DFT results

formula & symmetry & system & method & remark & result & experiment \\
\hline
NbBrCl & R-3 & - & HSE06+D3 & - & volume 22.5 Å³/atom & - \\
SrGa2 & Imma & - & DFT (PBEsol) & - & density 5.53 g/cm³; states at Fermi level 0.19 per eV per atom & - \\
cubic lutetium dihydride & - & - & DFT (PBE) & - & magnetic moment 0.00 μB/atom & - \\
Ti$_{4}$GaSi$_{7}$ & I$\bar{4}$m2, #119 & interstitial He atom & r2SCAN meta-GGA & - & binding energy of one added He atom -3.95 eV; volume that one added He atom takes up 9.8 Å³; change of the cell's net moment with one He atom added 0.00 μB & - \\
BiNpO & P4/nmm, #129 & - & r2SCAN meta-GGA & - & formation energy -2.10 eV/atom & - \\
Si: the Si(001) surface with 1 P and 1 H added, and 3 Si removed, structure 7f6780 & - & - & r2SCAN meta-GGA & - & energy from the start -0.84 eV & - \\
dibarium silicide (Ba$_{2}$Si) & Pnma, #62 & (001) surface plane & r2SCAN+rVV10 & - & surface energy 0.55 J/m2 & - \\
ThRu$_{2}$GeP & I4mm, #107 & - & r2SCAN meta-GGA & - & magnetic moment 0.00 μB/atom & - \\
thorium nitride fluoride (ThNF) & Pnma, #62 & - & r2SCAN meta-GGA & - & bulk modulus 115 GPa & - \\
Ba2Au & P63mc & (0001) surface & r2SCAN+rVV10 & - & surface energy 0.24 J/m2 & - \\
hexagonal ZIS & P3m1, #156 & - & r2SCAN+rVV10 & - & calculated band gap 0.54 eV & ZnIn2S4 (hexagonal, P63mc): band gap = 2.4 eV (powder, UV-vis diffuse reflectance) \\
low kalsilite (KAlSiO$_{4}$) & - & - & r2SCAN meta-GGA & - & calculated least direct gap 5.30 eV & - \\
SnO grown in a hydrogen ambient (10^0 bar, 300 °C, anion share 1) with Tl at a doping level of 10^18.75 cm⁻³ & - & - & VASP (PBEsol) & hydrogen from H2 or its compound with the anion, whichever gives it the lower chemical potential; in holes, at the solubility limit & log10 of the doping limit per cm³ 19.38 & - \\
Sn(TeO3)2 & P-3 & - & r2SCAN meta-GGA & - & density 4.94 g/cm³; energy above competing phases 110 meV/atom; cohesive energy 3.99 eV/atom & - \\
Nb$_{6}$Mo$_{3}$O$_{18}$(SeO$_{3}$)$_{4}$(SeO$_{4}$)$_{2}$ & Cm, #8 & - & HSE06+D3 & - & volume 14.0 Å³/atom & - \\
fourfold vacancy beside Sn and Sc in Y2O3 at Δμ(O) = −2 eV & - & - & HSE06 hybrid DFT & - & depth of the first electron 3.08 eV; optical depth of the first electron 4.63 eV; correlation energy U -0.297 eV & - \\
Na$_{2}$SiTeO$_{6}$ & P$\bar{1}$, #2 & - & r2SCAN meta-GGA & - & electronic permittivity by r2SCAN 3.01 & - \\
TiC/HfO$_{2}$/SiO$_{2}$ structure (t_HfO$_{2}$ = 1.8 nm, t_SiO$_{2}$ = 0.7 nm) whose cap, oxygen and contact planes respectively contain 1 Al, 2 N and 4 Al & - & - & DFT (PBEsol) & - & work of separation 6.25 J/m² & - \\
Be-doped Ga$_{23}$In$_{13}$N$_{36}$ layer with a thickness of 10 nm & - & - & VASP (HSE06 on PBE+U geometries) & - & level above the valence edge 0.7425 eV; barrier to electron capture 0.196 eV; log10 of the SRH lifetime -8.28 s; internal quantum efficiency at 1000 A/cm² 33.6 % & - \\
SiO2: α-quartz with 1 C and 2 H added, in charge state +2, structure 4d03ad & - & - & our DFT code (PBEsol) & - & energy from the start -0.28 eV & - \\
CaYSi$_{2}$ & Pmma, #51 & - & r2SCAN meta-GGA & - & density 3.40 g/cm³; energy above competing phases 6 meV/atom; cohesive energy 4.63 eV/atom; states at Fermi level 0.34 per eV per atom & - \\
ThTe2 & Pnma & (101) surface & r2SCAN+rVV10 & perhaps lowered by a distortion & surface energy 0.64 J/m2 & - \\
Li2MgCl4 & Fd-3m & - & a hybrid's calculation of manganese's light (HSE06 ΔSCF on r2SCAN+U's structure, scaled to measurement) & - & energy of Mn²⁺'s emission 2.39 eV & - \\
NbRuBi & F-43m & (100) surface & r2SCAN+rVV10 & may be polar & surface energy 2.20 J/m2 & - \\
NaLaFeH$_{6}$ & F$\bar{4}$3m, #216 & - & r2SCAN meta-GGA & - & density 4.16 g/cm³; energy above competing phases -98 meV/atom; cohesive energy 3.13 eV/atom & - \\
EuAgBi & P63/mmc & (10-12) surface & r2SCAN meta-GGA & - & barrier to splitting adsorbed NH3 in r2SCAN 1.31 eV; barrier to splitting gaseous NH3 in r2SCAN 0.47 eV; energy of NH3's fragments side by side in r2SCAN -0.32 eV; transition-state energy for splitting NH3 in r2SCAN 0.47 eV; adsorption energy of whole NH3 in r2SCAN -0.84 eV & - \\
ScRh$_{3}$B$_{2}$ & P6/mmm, #191 & (30$\bar{3}$1) surface plane & r2SCAN meta-GGA & - & surface energy 1.97 J/m2 & - \\
YZr$_{2}$Mo$_{6}$ & P$\bar{3}$m1, #164 & - & DFT (PBE) & - & formation energy -0.05 eV/atom & - \\
AcRh & Fm$\bar{3}$m, #225 & - & r2SCAN+rVV10 & - & density 10.35 g/cm³; cohesive energy 5.42 eV/atom; states at Fermi level 0.088 per eV per atom & - \\
KAuS & Cmcm & - & r2SCAN+rVV10 & - & formation energy -0.84 eV/atom & - \\
tantalum-doped WS$_{2}$ with a dopant concentration of 10^20.4 cm⁻³, annealed at 425 °C after growth at 600 °C, an anion share of 0.3 and a hydrogen partial pressure of 10^−3.5 bar & - & - & VASP (PBEsol with hybrid band edges) & hydrogen from H2 or its compound with the anion, whichever gives it the lower chemical potential; an upper limit & log10 of the compensating charge per cm³ 12 & - \\
CaVO$_{3}$(OH) & P1, #1 & - & r2SCAN meta-GGA & - & calculated band gap 3.89 eV & - \\